First-principles data

| Crystal | Symmetry | System | expt. | Functional | Result |
|---|---|---|---|---|---|
| Cu3SbSe4 | I-42m | - | volume = 22.59 Å³/atom (diffraction) | r2SCAN | cell volume per atom 23 Å³/atom |
| cubic CaF2 | - | - | band gap = 11.8 eV | HSE06+D3 | theoretical bandgap energy 9.5 eV |
| stibiocolumbite (NbSbO4) | - | - | a = 5.557, b = 4.932, c = 11.795 Å (diffraction, on the paper's own axes) | HSE06+D3 | cell length a 5.500 Å; b-axis lattice constant 4.861 Å; length of lattice vector c 11.751 Å |
| SrLiBO3 | P2_1/c | - | - | optB86b-vdW | formation energy from the elements -2.8 eV/atom |
| chalcostibite CuSbS2 | - | - | formation enthalpy = -126.9 kJ/mol (powder, 298 K, EMF with a Cu+ solid electrolyte) | BEEF-vdW | formation energy from the elements -0.3 eV/atom |
| FeBaF4 | Cmc2_1 | - | a = 4.24 Å (on the paper's own axes) | BLYP | cell length a 4.350 Å; b-axis lattice constant 15.318 Å; length of lattice vector c 5.919 Å |
| rock-salt AgBr | Fm-3m | - | bulk modulus = 37.77 GPa (isothermal) | rVV10 | compression modulus 45 GPa |
| rhombohedral BiI3 | - | - | formation enthalpy = -150.7 kJ/mol (298 K) | LAK | formation energy from the elements -0.5 eV/atom |
| Be2C | Fm-3m | - | a = 4.342 Å (fluorite type) | HSE06+D3 | cell length a 4.254 Å |
| chalcopyrite CuAlS2 | I-42d | - | bulk modulus = 94 GPa (chalcopyrite) | vdW-DF-cx | compression modulus 88 GPa |
| GaTi2N | P6_3/mmc | - | - | RPBE | shear modulus (isotropic average) 105 GPa; orientation-averaged Young's modulus 254 GPa; effective isotropic Poisson ratio 0.214; elastic stiffness constant C11 284 GPa; elastic stiffness constant C12 70.8 GPa; elastic stiffness constant C13 89.9 GPa |
| CeRhIn5 | P4/mmm | - | a = 4.652, c = 7.544 Å (single crystal, single-crystal X-ray diffraction) | LAK | cell length a 4.797 Å; length of lattice vector c 7.702 Å |
| ferruccite (NaBF4) | Cmcm | - | volume = 12.11 Å³/atom (diffraction) | PBEsol | cell volume per atom 12 Å³/atom |
| V2MnO4 | Fd-3m | - | - | HSE06 | theoretical Eg^dir 2.67 eV |
| Fe2MgO4 | Imma | - | Fe2MgO4 (P4122): volume = 9.98 Å³/atom (diffraction) | BLYP | cell volume per atom 11 Å³/atom |
| rock-salt KBr | Fm-3m | - | bulk modulus = 15.02 GPa (cubic) | vdW-DF2 | compression modulus 16 GPa |
| T′-Nd2CuO4 | I4/mmm | - | volume = 13.53 Å³/atom (diffraction) | LDA | cell volume per atom 13 Å³/atom |
| wolframite TaInO4 | - | - | - | PBEsol | formation energy from the elements -2.4 eV/atom |
| ZnY2BaO5 | Pnma | - | - | r²SCAN+D3 | theoretical Eg^dir 3.67 eV |
| AsI3 | R-3 | geometry: r2SCAN-rVV10 | band gap = 2.54 eV (single crystal, linear extrapolation to 0 K) | HSE06 | theoretical bandgap energy 2.8 eV |
| orthorhombic GeS | Pnma | - | volume = 20.48 Å³/atom (diffraction) | vdW-DF3-opt2 | cell volume per atom 21 Å³/atom |
| YPtSb | F-43m | - | - | BLYP | formation energy from the elements -1.2 eV/atom |
| schreibersite (Fe3P) | - | - | net moment = 1.38 μB/atom (extrapolated to 0 K, from the saturation magnetisation, on bulk and powder samples) | r2SCAN | net magnetization 1.7 μB per atom |
| tetragonal MoSrO4 | - | - | - | BLYP | frequency of the highest optical mode at Γ with LO–TO splitting 867 cm-1 |
| B11 AgZr | P4/nmm | - | - | r2SCAN | formation energy from the elements -0.1 eV/atom |
| CdI2-type TiCl2 | - | - | - | PBE | cell volume per atom 24 Å³/atom |
| antifluorite Na2Se | - | - | a = 6.82 Å (CaF2 type) | BLYP | cell length a 6.914 Å |
| MnBr2 | P-3m1 | - | formation enthalpy = -92 kcal/mol, or -1.33 eV/atom (298 K, from Mn(s) and liquid Br2, evaluated from literature data) | r2SCAN | formation energy from the elements -1.2 eV/atom |
| GdPd3 | Pm-3m | - | volume = 16.98 Å³/atom (diffraction) | PET-OMat (a learned potential that was trained on PBE), at its own relaxed structure and not DFT's | cell volume per atom 18 Å³/atom |
| MgCaSiO4 olivine | - | - | bulk modulus = 113 GPa (monticellite, 300 K) | revPBE+D3 | compression modulus 104 GPa |
| TlCl | Pm-3m | geometry: r2SCAN-rVV10 | refractive index = 2.198 (cubic, at 750 nm) | r²SCAN with spin-orbit coupling, by independent particles and with the shift to HSE06's gap, at long wavelengths | index of refraction 2.33; n_max − n_min 0.000 |
| Ti4O7 | P-1 | - | - | rVV10 | spin moment at the Ti site 0.27 Bohr magnetons |